Simulation summary

## NaSrBi₂O₆ (Pmc2₁)
DFT-PBEsol results
calculated density: 7.24 g cm⁻³
density of states at the Fermi energy: 0.14 per eV per atom

## Ca2SnS4 (Fd-3m)
the learned potential PET-MAD, at its own relaxed structure and not DFT's results
MLIP-relaxed volume: 25.32 Å³ per atom
MLFF formation energy at the MLFF-optimized geometry: -1.537 eV/atom
energy above hull after MLIP-only relaxation: 79 meV atom⁻¹

## ThSi₂N₂ (P3̄m1)
hybrid DFT (HSE06) results
calculated VBM–CBM gap: 0.24 eV

## ThSiSe (I4/mmm)
r²SCAN+rVV10 results
magnetization M: 0.00 μ_B/atom

## LaScO3 (Imma)
hybrid DFT (HSE06) results
calculated smallest direct band-gap energy Eg,dir: 5.57 eV
lab value: LaScO3 (Pnma): band gap = 6.0 eV (onset of optical conductivity)

## MnNi₅ (P2/m)
DFT (r2SCAN) results
largest atomic magnetic moment: 3.56 μ_B
magnetization: 1.28 T
magnitude of the spin polarisation P at the Fermi energy: 62 %
energetic preference for ferromagnetism over the lowest-lying alternative ordering: 12 meV per magnetic atom

## Si: the Si(001) surface with 2 C and 1 O added, structure 4b5051
PBEsol results
energy relative to the starting structure: -1.85 eV

## Ti₃OsGa₅ (P6̄2m)
DFT (r2SCAN) results
magnetization M: 0.00 μ_B/atom

## KLuSnO₄ (Pnma), hydrogen interstitial
r²SCAN+rVV10, against HSE06's band edges results
formation energy of H_i⁺ at the VBM relative to H₂ gas: -1.76 eV

## KClF₆ (R3̄m)
DFT (r2SCAN) results
calculated VBM–CBM gap: 3.48 eV

## TiOBr (Pmmn)
HSE06+D3 results
formation energy: -2.38 eV/atom

## WSe2: monolayer WSe2 with 1 Au, 1 F and 2 W added, and 3 Se removed, structure fe1cbe
PBEsol results
energy relative to the starting structure: -4.59 eV